Calculations on BN in Imm2 with HSE06 yield a calculated lowest direct bandgap of 3.11 eV. Experimentally, BN (hexagonal (h-BN), P63/mmc) has a smallest direct gap of 6.45 eV (film, doped, 300 K, photocurrent excitation spectroscopy). Calculations on Na<sub>3</sub>H<sub>3</sub>O in Cm with r2SCAN yield a mean atomic volume of 12.3 Å³/atom. With a calculation of masses (PBEsol's bands fitted to HSE06's, without spin-orbit coupling), we obtain for Mg<sub>5</sub>SrAs<sub>4</sub> in P-3m1 (carriers: electrons) a minimum vertical separation between the two lowest conduction bands near the CBM (HSE06) of 0.17 eV and a limited electron m*<sub>DOS</sub> (HSE06) of 1.64 m_e. Calculations on AlCaGe in P-6m2 with r2SCAN yield a ΔH<sub>f</sub> of -0.52 eV atom⁻¹. Calculations on NaNO in P-1 with r2SCAN yield a ΔH<sub>f</sub> of -0.80 eV atom⁻¹. Calculations on AgSm3SiSe4S3 in No. 173 with r2SCAN+rVV10 yield a ρ<sub>calc</sub> of 6.07 g cm⁻³ and an energy above the convex hull of competing phases of 29 meV/atom. Calculations on Sc5Tl3 in P63/mcm with PBEsol yield a ρ<sub>calc</sub> of 7.48 g cm⁻³ and a DOS at the Fermi level of 1.24 per eV per atom. With isotropic Eliashberg theory in PBEsol, we obtain for Lu2ZrSb2 in P4/nmm a superconducting critical temperature T<sub>c</sub> from the isotropic Eliashberg equations of 0.0 K. With r2SCAN, we obtain for SnInNi<sub>3</sub>S<sub>2</sub> in R-3m a calculated VBM–CBM gap of 0.00 eV. With r2SCAN, we obtain for Ga1 Na1 Te2 in R3m, #160 a magnetic moment of 0.00 μ_B/atom. Calculations on VBiCa<sub>2</sub>O<sub>6</sub> in Cmc2<sub>1</sub> with r2SCAN yield an electronic dielectric constant of 3.85, a lowest zone-centre optical mode frequency of 71 1/cm, an ω<sub>max</sub>(Γ) with LO–TO splitting of 876 1/cm and a mean polar phonon frequency of 162 1/cm. With r2SCAN, we obtain for sulvanite-type VCu<sub>3</sub>Se<sub>4</sub> a calculated VBM–CBM gap of 0.99 eV. With r2SCAN, we obtain for BaNaAs in P-62m a calculated VBM–CBM gap of 1.19 eV. With r2SCAN, we obtain for In<sub>2</sub>MgSe<sub>4</sub> in P-42m a ρ<sub>calc</sub> of 4.71 g cm⁻³, an energy above the convex hull of competing phases of 9 meV/atom and a cohesive energy per atom of 3.30 eV atom⁻¹. Calculations on GaLiCs<sub>2</sub>F<sub>6</sub> in P4/nmm with r2SCAN yield a mean atomic volume of 15.8 Å³/atom. As measured, GaLiCs2F6 (P-3m1) has a volume of 17.20 Å³/atom (diffraction). With HSE06, we obtain for Ti<sub>2</sub>HoKO<sub>6</sub> in Cmmm (remark: 4f levels left out) a calculated VBM–CBM gap of 3.68 eV. With a learned potential, at 300 K with vibrations, on a structure that the potential relaxed and DFT didn't, we obtain for CaF2 in Fm-3m a V(300 K) from an ML potential including phonons of 13.60 Å³/atom. In experiments on CaF2 (Fm-3m), the volume is 13.59 Å³/atom (diffraction). Calculations on SnIrNi<sub>4</sub>P in P4/mmm with r2SCAN yield a ΔH<sub>f</sub> of -0.31 eV atom⁻¹. Calculations on InSc<sub>2</sub>C in R-3m with PBEsol yield a logarithmic average phonon frequency ω<sub>log</sub> of 14.2 meV and a λ⟨ω²⟩ of 154 meV². With isotropic Eliashberg theory in PBEsol, we obtain for TiVC2 in R-3m a superconducting critical temperature T<sub>c</sub> from the isotropic Eliashberg equations of 2.6 K. With r2SCAN, we obtain for Ba2MnZn2As2O2 in I4/mmm a ρ<sub>calc</sub> of 6.13 g cm⁻³, an energy above the convex hull of competing phases of 0 meV/atom, a cohesive energy per atom of 3.96 eV atom⁻¹ and a DOS at the Fermi level of 0.05 per eV per atom. With HSE06, we obtain for AlSr<sub>2</sub>SbO<sub>6</sub> in I4/m a magnetic moment of 0.00 μ_B/atom. Calculations on A15 GaMo<sub>3</sub> in Pm-3n with r2SCAN yield a magnetic moment of 0.00 μ_B/atom. With r2SCAN, we obtain for In<sub>3</sub>Er<sub>2</sub>TlO<sub>9</sub> in P6<sub>3</sub>cm (remark: 4f moments left out) a magnetic moment of 0.00 μ_B/atom. Calculations on ZrSeS in P3m1 with r2SCAN+D4 yield a magnetic moment of 0.00 μ_B/atom. Calculations on ScInP<sub>2</sub>O<sub>8</sub> in I-4m2 with r2SCAN yield a magnetic moment of 0.00 μ_B/atom. Calculations on Ti<sub>3</sub>AlNaO<sub>8</sub> in Cm with r2SCAN yield a mean atomic volume of 10.7 Å³/atom. Calculations on Cd1 Lu1 Pd2 Sb2 in P-4m2, #115 with r2SCAN yield a magnetic moment of 0.00 μ_B/atom. With r2SCAN, we obtain for Re<sub>12</sub>HgSr<sub>6</sub>O<sub>48</sub> in P422 an electronic dielectric constant of 2.55, a lowest zone-centre optical mode frequency of 18 1/cm and an ω<sub>max</sub>(Γ) with LO–TO splitting of 1022 1/cm. With HSE06, we obtain for LuCuSe2 in P2/m a calculated lowest direct bandgap of 2.01 eV. Calculations on CsAsO<sub>2</sub> in P2<sub>1</sub>2<sub>1</sub>2<sub>1</sub> with HSE06 yield a calculated VBM–CBM gap of 4.57 eV. Calculations on Au<sub>2</sub>Mg in Cmcm with r2SCAN yield a ΔH<sub>f</sub> of -0.47 eV atom⁻¹.